Calculated properties

Co3PdGeSi3 (space group R3) was studied in MACE-MPA-0 (machine-learned potential), where its elastic constant C44 equals 74.01 GPa. Within MACE-MPA-0 (machine-learned potential), Ca3Zn2O5 (space group R-3m) is found to have an elastic constant C44 of 48.81 GPa. Measurements on Rh (Fm-3m) find a C44 of 184.1 GPa (single crystal, 300 K), a plasma energy of 5.19 eV (from infrared Drude fit, optical), a Poisson's ratio of 0.27, a longitudinal speed of sound of 6190 m/s and a transverse speed of sound of 3470 m/s. Measurements on Rh (Fm-3m) find a product of resistivity and mean free path of 4.5 10⁻¹⁶ Ω m² (film, by Fuchs' model, Fuchs-Sondheimer fit of resistivity against thickness). Within DFT-LDA, metallic rhodium (Rh) is found to have an elastic constant C44 of 222.4 GPa, a free-carrier plasma energy averaged over all directions of 10.46 eV, a ρ × λ (directional average) of 3.166 10⁻¹⁶ Ω m², a ν_H of 0.258, a polycrystalline longitudinal elastic wave velocity v_l of 6.613 km s⁻¹ and a transverse acoustic velocity v_T in polycrystalline form of 3.777 km s⁻¹. CdSiCS (space group P3m1) was studied in SevenNet-0 (machine-learned potential), where its elastic constant C44 equals 37.05 GPa, its ν_H equals 0.320, its polycrystalline longitudinal elastic wave velocity v_l equals 6.308 km s⁻¹, its transverse acoustic velocity v_T in polycrystalline form equals 3.247 km s⁻¹ and its Θ_D (elastic) equals 429.6 K. NiCuSn2 (space group P-6m2) was studied in PET-OMat-S (machine-learned potential), where its elastic constant C44 equals 50.86 GPa. Within MACE-MPA-0 (machine-learned potential), Pd3Ni3Cd2N2 (space group P4mm) (remark: doubtful: it relaxed to a cell whose proportions differ from the given one's by over 8%) is found to have an elastic constant C44 of 28.69 GPa. As measured, Pt (Fm-3m) has a C44 of 76.5 GPa (fcc). Within DFT (PBE), platinum (Pt) is found to have an elastic constant C44 of 61.75 GPa. Within PET-OMAD-S (machine-learned potential), Cu6TaNbS8 (space group P-42m) is found to have an elastic constant C44 of 18.32 GPa. PbCdSe2 (space group P3m1) was studied in DFT (PBE), where its elastic constant C44 equals -13.19 GPa. Within DFT (PBE), TeMoO6 (space group P4mm) is found to have an elastic constant C44 of 61.13 GPa, a ν_H of 0.237, a polycrystalline longitudinal elastic wave velocity v_l of 7.966 km s⁻¹, a transverse acoustic velocity v_T in polycrystalline form of 4.677 km s⁻¹ and a Θ_D (elastic) of 640.2 K. Within PET-OMAD-S (machine-learned potential), Ru4SnSi3 (space group R3) is found to have an elastic constant C44 of 87.79 GPa, a ν_H of 0.305, a polycrystalline longitudinal elastic wave velocity v_l of 5.840 km s⁻¹, a transverse acoustic velocity v_T in polycrystalline form of 3.094 km s⁻¹ and a Θ_D (elastic) of 427.8 K. Measurements on Al2Ru (orthorhombic TiSi2 type, Fddd) find a Debye temperature of 520 K (ceramic, from elastic constants, ultrasonic pulse echo). Within DFT (PBEsol), Al2Ru (space group Fm-3m) is found to have an elastic constant C44 of 42.66 GPa, a ν_H of 0.356, a polycrystalline longitudinal elastic wave velocity v_l of 6.061 km s⁻¹, a transverse acoustic velocity v_T in polycrystalline form of 2.869 km s⁻¹ and a Θ_D (elastic) of 378.6 K. Within SevenNet-0+D3(BJ) (machine-learned potential), Tl2Ga2Se3Te (space group P3m1) is found to have an elastic constant C44 of 2.99 GPa. Within MACE-MPA-0 (machine-learned potential), InCrO3 (space group R3c) is found to have an elastic constant C44 of 84.96 GPa. CoNiCuAl3 (space group P4mm) was studied in PET-OMat-S (machine-learned potential), where its elastic constant C44 equals 113.3 GPa, its ν_H equals 0.291, its polycrystalline longitudinal elastic wave velocity v_l equals 6.352 km s⁻¹, its transverse acoustic velocity v_T in polycrystalline form equals 3.446 km s⁻¹ and its Θ_D (elastic) equals 496.1 K. Within PET-OMat-S (machine-learned potential), B3BiAsSb (space group P3m1) is found to have an elastic constant C44 of 68.18 GPa, a ν_H of 0.194, a polycrystalline longitudinal elastic wave velocity v_l of 5.376 km s⁻¹, a transverse acoustic velocity v_T in polycrystalline form of 3.312 km s⁻¹ and a Θ_D (elastic) of 416.7 K. Within PET-OMat-S (machine-learned potential), HfWCrC3 (space group P3m1) is found to have an elastic constant C44 of 195.2 GPa, a ν_H of 0.245, a polycrystalline longitudinal elastic wave velocity v_l of 6.352 km s⁻¹, a transverse acoustic velocity v_T in polycrystalline form of 3.690 km s⁻¹ and a Θ_D (elastic) of 556.6 K. In the lab, Pd (Fm-3m) shows a C44 of 70.8 GPa (fcc, single crystal), a Poisson's ratio of 0.39 (fcc, 298 K, annealed), a longitudinal speed of sound of 4540 m/s (fcc, 293 K), a transverse speed of sound of 1900 m/s (fcc) and a Debye temperature of 274 K (compiled low-temperature limit). Within DFT (PBEsol), palladium (Pd) is found to have an elastic constant C44 of 77.16 GPa, a ν_H of 0.379, a polycrystalline longitudinal elastic wave velocity v_l of 4.777 km s⁻¹, a transverse acoustic velocity v_T in polycrystalline form of 2.108 km s⁻¹ and a Θ_D (elastic) of 290.2 K. Within rVV10, InGa3Se4 (space group P3m1) is found to have an elastic constant C44 of 9.79 GPa and a ν_H of 0.265. EuNaInHg (space group P4/nmm) was studied in PET-OMat-S (machine-learned potential), where its elastic constant C44 equals 17.60 GPa, its ν_H equals 0.288, its polycrystalline longitudinal elastic wave velocity v_l equals 2.387 km s⁻¹, its transverse acoustic velocity v_T in polycrystalline form equals 1.301 km s⁻¹ and its Θ_D (elastic) equals 142.0 K. Within MACE-MPA-0 (machine-learned potential), NbMoN2 (space group P3m1) is found to have an elastic constant C44 of 9.68 GPa. When CdSe (P63mc) is measured, the C44 is 13.4 GPa, the Poisson's ratio is 0.37, the longitudinal speed of sound is 3.86 km/s (300 K), the transverse speed of sound is 1540 m/s (hexagonal, class 6mm, piezoelectrically stiffened shear mode v4D) and the Debye temperature is 180 K. Within SevenNet-l3i5 (machine-learned potential), wurtzite cadmium selenide is found to have an elastic constant C44 of 11.62 GPa, a ν_H of 0.366, a polycrystalline longitudinal elastic wave velocity v_l of 3.429 km s⁻¹, a transverse acoustic velocity v_T in polycrystalline form of 1.578 km s⁻¹ and a Θ_D (elastic) of 170.4 K. Within PET-OMAD-S (machine-learned potential), Y6InAlN8 (space group P-42m) is found to have an elastic constant C44 of 44.33 GPa, a ν_H of 0.376, a polycrystalline longitudinal elastic wave velocity v_l of 5.789 km s⁻¹, a transverse acoustic velocity v_T in polycrystalline form of 2.579 km s⁻¹ and a Θ_D (elastic) of 340.4 K. Within r2SCAN meta-GGA, Al4AsSb3 (space group P-43m) is found to have an elastic constant C44 of 44.48 GPa.